Calculated properties

In the lab, HoPO4 (I41/amd) shows a formation enthalpy of -1972 kJ/mol, or -3.406 eV/atom (powder, 298.15 K, oxide-melt solution calorimetry). BLYP gives HoPO4 in I41/amd a formation enthalpy of -3.07 eV per atom.
PBEsol predicts that L12 YbIn₃ has a formation enthalpy of -0.42 eV per atom.
B3LYP gives calcite-type GaBO₃ a formation enthalpy of -2.30 eV per atom.
PBE gives BaIn₂O₄ in P2₁/c, no. 14 a formation enthalpy of -1.86 eV per atom.
As measured, PbCrO4 (P21/c) has a formation enthalpy of -931 kJ/mol (298 K). r²SCAN0 predicts that PbCrO₄ in P2₁/c, no. 14 has a formation enthalpy of -1.44 eV per atom.
B3LYP predicts that YCd₄O(BO₃)₃ in Cm, no. 8 has a formation enthalpy of -2.24 eV per atom.
vdW-DF2 gives post-perovskite CaIrO₃ a formation enthalpy of -2.04 eV per atom.
In the lab, Mg2Si (Fm-3m) shows a formation enthalpy of -67 kJ/mol, or -0.23 eV/atom. OFR2 gives Mg2Si in Fm-3m a formation enthalpy of -0.17 eV per atom.
Measurements on Pd2In3 (P-3m1) find a formation enthalpy of -276.2 kJ/mol (powder, 320 K, liquid-tin solution calorimetry). r²SCAN+D4 gives Pd₂In₃ in P3̄m1, no. 164 a formation enthalpy of -0.56 eV per atom.
r²SCANh gives Hf3Si2 in P4/mbm a formation enthalpy of -0.87 eV per atom.
Experimentally, GeO2 (P42/mnm) has a formation enthalpy of -580.1 kJ/mol (298.15 K). LDA gives rutile GeO₂ in P4₂/mnm, no. 136 a formation enthalpy of -2.02 eV per atom.
Measurements on Pt2Si (I4/mmm) find a formation enthalpy of -213.4 kJ/mol. HSE06, corrected for spin-orbit coupling predicts that α-Pt₂Si has a formation enthalpy of -0.80 eV per atom.